Within r2SCAN+rVV10, one Ar atom in amorphous Si₄₀O₇₀ (SiOₓ, x = 1.75) (at rest in the lowest-energy site of one cell, centered 3.38 Å from the nearest atom of the pristine glass, shortest contact Ar–O 3.41 Å) (remark: the glass is a bond-switching model) is found to have an argon partial charge from Bader analysis of 0.00 e, a maximum displacement magnitude among the glass matrix atoms of 0.03 Å and a ΔE_strain of the amorphous host of 0.00 eV. Within r²SCAN, an O atom (bonded to 2 In and 1 Ga at 1.84 to 2.10 Å) in low-density a-InGaZnO₄ (ρ = 5.24 g/cm³) (sample 6, generated by quenching, no defect introduced) (remark: such values missed their lab check; a learned potential made the glass) is found to have a C_Q(¹⁷O) of 5.38 MHz and an EFG asymmetry parameter η of 0.25. Within ωB97M-V//ωB97X-D3(BJ), the gas-phase dissociative electron attachment e⁻ + ZrCl4(SMe2) → ZrCl4⁻ + Me2S (remark: not checked against measurements) is found to have a thermochemical reaction threshold ΔE(0 K) of -0.92 eV. H2 adsorbed on methyl-modified amorphous SiO₂ (SiOCH surrogate, 2.8 Si-CH₃ and 1.4 OH groups/nm²) with O-H* converted to O-WF₅* by WF₆ through HF elimination (supercell area 1.45 nm², p_gas = 10 Pa) was studied in transition-state theory on rev-vdW-DF2//r2SCAN+rVV10 (remark: not checked against measurements; one patch of a glass that a learned potential made; the slab may have a lower form), where its log10 of the equilibrium fractional coverage by the intact molecule at 250 °C, ignoring reactions equals -7.1. Within r2SCAN ΔSCF on r2SCAN+rVV10 geometries, an N atom (bonded to 2 C and Ti, and to Ru of the surface; one of 2 alike) of intact adsorbed Ti(NMe2)4 on clean RuAl(110) surface (coverage 1.00 × 10¹⁴ cm⁻²) (remark: its lab check passed, but had no case like this) is found to have a N 1s core-level binding energy relative to EF (calibrated against one experimental peak) of 398.50 eV. the gas-phase reaction SiMe2Cl2 + H2O → SiMeCl2(OH) + CH4 was studied in CCSD(T)//PBE0-D3(BJ) (remark: not checked against measurements; the barrier from the reactants' complex may be much higher), where its ΔH^‡ at 298 K for one step, referenced to isolated reactants equals 195.5 kJ/mol. Tantalum at a substitutional site in Au (gold) was studied in RPBE (remark: the same calculation in PBEsol missed its lab check), where its defect relaxation volume equals -0.4 Å³, its slope of the defect formation energy versus biaxial strain in the (111) plane (tensile positive) equals 2 meV/% and its strain derivative of the defect formation energy under uniaxial tension along [100] equals 0 meV/%. the fragmentation of AuBr into gold and bromine atoms in the vapor phase was studied in r2SCAN-D4//ωB97X-D3(BJ) (remark: not checked against measurements; includes a large, rough spin-orbit shift), where its bond dissociation energy (BDE) at 0 K equals 2.74 eV. Within PBEsol, ZrO₂:Y (Pca2₁, 12.5% cation-site substitution, 3.12% of O sites vacant for charge balance) (relaxed lattice parameters and positions (zero stress), one Zr₂₈Y₄O₆₂ SQS, no configurational averaging) (remark: a more distorted form of the stress-free polar phase is lower) is found to have an εr^S (static, mean) of 26.8, an average high-frequency dielectric constant ε∞ of 5.28, a static dielectric constant along the long a axis at fixed strain of 21.8, a static dielectric tensor component ε22 at constant strain of 26.9 and an ε33^S (static, polar axis c) of 31.6. a 3-layer InSe slab with the stacking sequence AbbA BccB CaaC (site letters run upward through the stack, cations lowercase and anions uppercase) was studied in LDA (remark: not checked against measurements), where its V_2 − V_1 (mean electrostatic potential at each layer's atoms, layers numbered from the bottom) equals 3.8 mV and its V_3 − V_2 (mean electrostatic potential at each layer's atoms, layers numbered from the bottom) equals -30.9 mV. Within rev-vdW-DF2, atomic O adsorbed on Ir(111) precovered with 7.8 O per nm² (1.03 nm² cell) is found to have a minimum bond length from adsorbed-species oxygen to surface iridium of 2.04 Å. Within r2SCAN-D4//ωB97X-D3(BJ), the gas-phase dissociative ionization e⁻ + MoCp2(NH2)2 → MoCp2(NH2)⁺ + NH2 + 2 e⁻ (remark: not checked against measurements) is found to have a thermochemical reaction threshold ΔE(0 K) of 7.19 eV. A fluorine interstitial in macedonite (PTO) was studied in r2SCAN with HSE06 band edges (remark: a lower state may be missing; the host's gap is unsure; the carriers probably lie mostly on the host's atoms; the guest may have taken a host atom's site), where its trap level Et − Ev (+/-) equals 0.80 eV and its trap depth Ec − Et (+/-) equals 2.25 eV. Within HSE06 on r2SCAN+rVV10 geometries, a free-standing (100) film of 8 cation layers cut from tetragonal (P42/nmc) ZrO2 (indexed on a 3.6 × 3.6 × 5.2 Å cell, at +1.5% biaxial strain, bare) (remark: not checked against measurements; it may have no barrier to the lower form; only metastable; the k-mesh can miss a band edge) is found to have an electron affinity from the bulk CBM, averaged over both surfaces of 2.01 eV. Within harmonic transition-state theory on RPBE//rev-vdW-DF2, the reaction C2H6* → C2H5* + H* on Al-terminated Al3Ti(110) is found to have a base-10 logarithm of the forward reaction rate constant in s⁻¹ at 200 °C of -6.6, a base-10 logarithm of the forward reaction rate constant in s⁻¹ at 300 °C of -3.4, a base-10 logarithm of the forward reaction rate constant in s⁻¹ at 400 °C of -1.2, a 300 °C reverse rate constant per site at unit coverages, log10(k/s⁻¹) of 4.1 and a log10 of the reactive uptake coefficient per gas-surface collision at T = 300 °C of -18.0. the reaction CH3CH2C(O)CCCHCHC* → CH3CH2C(C)O* + CCHCHC* on Mo(321) was studied in harmonic transition-state theory on RPBE//rev-vdW-DF2, where its base-10 logarithm of the forward reaction rate constant in s⁻¹ at 200 °C equals 2.2, its base-10 logarithm of the forward reaction rate constant in s⁻¹ at 300 °C equals 4.1, its base-10 logarithm of the forward reaction rate constant in s⁻¹ at 400 °C equals 5.5 and its 300 °C reverse rate constant per site at unit coverages, log10(k/s⁻¹) equals -1.6. Within ωB97X-D3(BJ), gaseous Zr(NCO)4⁺ (doublet, cation of: tetrakis(isocyanato)zirconium) is found to have a Hirshfeld atomic charge of Zr of 1.07 e, a least positive Hirshfeld charge on one isocyanato ligand of -0.12 e, a most positive Hirshfeld charge on one isocyanato ligand of 0.09 e, a net Hirshfeld spin population at the Zr site of -0.03, a lowest Hirshfeld spin population on one isocyanato ligand of 0.00 and a highest Hirshfeld spin population on one isocyanato ligand of 0.52. Within r2SCAN on HSE06 geometries, a carbon interstitial neighboring a carbon interstitial in Si (silicon) (charge -1, spin 1/2, about Cs symmetry, nucleus: Si with 4 Si at 2.32 to 2.36 Å, 3.43 Å from the atom with the most spin, mean of 2 alike) (remark: the isotropic part lacks core polarization) is found to have an isotropic ²⁹Si hyperfine parameter A_iso of -31.0 MHz and an anisotropic part b of the silicon-29 hyperfine interaction (where A∥ = a + 2b) of -4.11 MHz. Within r²SCAN, fluorine substituting for oxygen in amorphous indium gallium zinc oxide (In:Ga:Zn = 2:1:1) (threefold O site in the pristine host, with Ga at 1.87 Å and In at 2.05 and 2.14 Å) (remark: a learned potential made the glass; not checked against measurements; one site in one model; includes a lasting rearrangement of the glass) is found to have a trap depth Ec − Et (+/-) of -0.61 eV. Within RPBE on rescaled rev-vdW-DF2 geometries, Hf substituting for one Ta atom at a depth of 0.8 Å in Si-terminated TaSi₂(101̄2) (remark: the same calculation in rev-vdW-DF2 missed its lab check on pure metals) is found to have a substitutional formation energy E_form (Hf supplied by solid hafnium, Ta removed to solid tantalum) of -0.19 eV and an energy of the impurity at this site relative to the same kind of site 4.2 Å deep (negative means more stable here) of -0.26 eV. AuCu3-type LaTl₃ was studied in PBEsol, where its lattice parameter a equals 4.795 Å. As measured, LaTl3 (Pm-3m) has a = 4.799 Å (experimental value quoted from Havinga et al. 1970). Within r2SCAN+rVV10, a free-standing (111) film of 5 cation layers cut from polar orthorhombic (Pca21) Hf0.5Zr0.5O2 (polar axis c, Hf and Zr in alternate planes, 1×2 cell, with 3 × (F⁻ added on the positive face and O replaced by F on the negative face) per 91 Å² cell) (remark: not checked against measurements) is found to have a ⟨M–F⟩ bond length of 2-coordinated F at the positive polar (P⁺) termination of 2.16 Å, an average Bader charge of 2-fold coordinated F on the positive polar surface of -0.78 e, a ⟨M–O⟩ bond length of 2-coordinated O at the positive polar (P⁺) termination of 2.01 Å, an average Bader charge of 2-fold coordinated O on the positive polar surface of -1.26 e, a ⟨M–O⟩ bond length of 3-coordinated O at the positive polar (P⁺) termination of 2.18 Å and an average Bader charge of 3-fold coordinated O on the positive polar surface of -1.33 e. a peroxide defect (q = +2) formed by hole self-trapping in amorphous Ga-Zn oxide with Ga:Zn = 1:1 (on atoms within a few Å of an O site at the VBM, initially bonded to Ga (1.81 Å), Zn (1.88 Å) and Zn (1.96 Å)) was studied in r²SCAN (remark: a learned potential made the glass; not checked against measurements, and a related check on crystals missed; one site in one model; includes a lasting rearrangement of the glass; the holes would rather be in the valence band), where its trap depth Ec − Et (2+/0) equals 2.08 eV and its trap level Et − Ev (2+/0) equals -0.16 eV. The etch step *HfF + HF(g) → *HfF-F + H (on 1 O) (HF splitting its H-F bond; once the site has reacted with 1 HF) on m-HfO₂(1̄11), clean surface (lateral cell area of 1.31 nm²) was studied in RPBE//r2SCAN+rVV10 (remark: not checked against measurements; a higher saddle may lie on the way; the saddle covers only a later part of the step), where its activation energy referenced to the starting configuration of the path equals 0.16 eV and its energy of the transition state relative to the isolated reactants equals -0.73 eV. the reaction Ru(cyclo[C(C(CH3)2)CHCHC(CH3)CHCH])* → Ru* + cyclo[C(C(CH3)2)CHCHC(CH3)CHCH]* on Ru(10-11) was studied in RPBE//rev-vdW-DF2 (remark: this method puts whole depositions too far uphill), where its ΔrE for separately adsorbed species equals -0.10 eV. Within ωB97M-V//ωB97X-D3(BJ), the gas-phase ion-pair formation e⁻ + InCl2(OH2) → InCl(OH2)⁺ + Cl⁻ + e⁻ (remark: not checked against measurements) is found to have a thermochemical reaction threshold ΔE(0 K) of 7.12 eV. Within PBEsol on r2SCAN geometries, an extra Rh atom in hydrogenated amorphous silicon carbonitride (SiCN:H) with 39% H (mean over cells' lowest sites) (remark: not checked against measurements; the glass is a bond-switching model; inside a band) is found to have a trap level Et − Ev (3+/+) of -0.60 eV. Within r2SCAN+rVV10, Si-alloyed anatase TiO₂ with 1 Si on the Ti sublattice per 8 formula units (film orientation: (101), biaxial strain: 0%, space group: P4̄2m, axes: ideal anatase cell) (remark: not checked against measurements) is found to have a lattice parameter a of 3.731 Å, a b-axis lattice constant of 3.731 Å, a unit-cell edge length c of 9.452 Å and a volume per formula unit of 32.90 Å³. hexagonal AlN (aluminum nitride) (P6₃mc) (hexagonal wurtzite, hydrostatic pressure held at 4 GPa, shear in the (0001)[11̄00] system, other stresses kept at their hydrostatic values, stress and strain zeroed after pressurization) was studied in PBEsol, where its shear stress (true) at 1.4% applied shear strain equals 1.57 GPa, its shear stress (true) at 3.5% applied shear strain equals 3.89 GPa, its shear stress (true) at 7% applied shear strain equals 7.56 GPa, its shear stress (true) at 10.5% applied shear strain equals 10.8 GPa, its shear stress (true) at 14% applied shear strain equals 13.5 GPa and its shear stress (true) at 17.5% applied shear strain equals 15.6 GPa. anatase TiO2 with 1 Ga for Ti and 1 Cl for O in 8 formula units (lowest arrangement found, stress-free, space group P1) was studied in DD-PBE0 on r2SCAN+rVV10 geometries (remark: not checked against measurements), where its calculated E_gap equals 4.12 eV. Sb-doped SnO₂ (P42/mnm, 4.17% of Sn sites substituted, 1.1×10²¹ cm⁻³) (without spin-orbit coupling, periodic arrangement of neutral dopant atoms, undoped bulk r2SCAN cell dimensions) was studied in r²SCAN (remark: the same calculation in HSE06 missed its lab check), where its Moss–Burstein shift from rigid-band filling of the pure host to the same electron concentration equals 1.486 eV, its optical effective mass m*_opt from rigidly filling the undoped host's conduction band with as many electrons equals 0.405 m₀ and its bare plasma frequency ωp of the pristine host under rigid-band n-type doping to the same carrier density equals 1.98 eV. the gas-phase dissociative electron attachment e⁻ + InCl2(dmae) → InCl(dmae) + Cl⁻ (dmae: 2-dimethylaminoethoxo) was studied in r2SCAN-D4//ωB97X-D3(BJ) (remark: not checked against measurements), where its thermochemical reaction threshold ΔE(0 K) equals 0.39 eV.